First-principles data

As measured, InGaS3 (P61) has a band gap of 2.73 eV (imaging spectroscopic ellipsometry). According to HSE, InGaS3 [R3m] has a calculated band gap of 2.01 eV.
At the HSE level, Ni2IrPt2Cu9Ga2 [P2/m] shows a calculated band gap of 0.00 eV.
According to HSE, monoclinic PaAlBr₆Cl₂ [Pm] has a calculated band gap of 3.08 eV.
At the r²SCAN level, orthorhombic MgSb₂S₄ [Pnma] shows a calculated band gap of 1.61 eV.
At the HSE level, monoclinic BaVO₆P [P2₁/c] shows a calculated band gap of 4.10 eV.
Experimentally, SiC (4H, P63mc) has a band gap of 3.26 eV (300 K). At the r²SCAN level, SiC [Aem2] shows a calculated band gap of 2.70 eV.
According to HSE, Ag2CdSnSe2S2 [Pc] has a calculated band gap of 1.32 eV.
At the r²SCAN level, Hf3V2Si3 [P63/mcm] shows a calculated band gap of 0.00 eV.
According to r²SCANh, monoclinic Ga₁₅La₈TlO₃₆ [Pm] has a calculated band gap of 3.83 eV.
Experimentally, NbS2 (2H, P63/mmc) has a band gap of 0 eV (a metal, no gap). According to GGA-PBEsol, tetragonal NbS₂ [I4/m] has a calculated band gap of 0.00 eV.
According to r²SCANh, Zn7CrTa16O48 [Cmmm] has a calculated band gap of 0.82 eV.
In the lab, Bi2Pd (phase not stated) shows a band gap of 0 eV (a metal, no gap). According to r²SCAN, cubic Bi₂Pd [Fm3̄m] has a calculated band gap of 0.00 eV.
According to DD-RSH-CAM with spin-orbit coupling, tetragonal Al₃Li₄Sb₂Te₂I₃ [I4̄m2] has a calculated band gap of 2.43 eV.
According to HSE, hexagonal Mo₂In₃Te₄Se₃ [P6̄] has a calculated band gap of 1.15 eV.
Measurements on GaSb0.25As0.75 (alloy, F-43m) find a band gap of 1.08 eV (film, 300 K, photoemission). At the r²SCAN+rVV10 level, cubic ordered GaSb₀.₂₅As₀.₇₅ [P4̄3m] shows a calculated band gap of 0.46 eV.
According to r²SCAN, monoclinic KAs₃O₅ [C2/m] has a calculated band gap of 3.40 eV.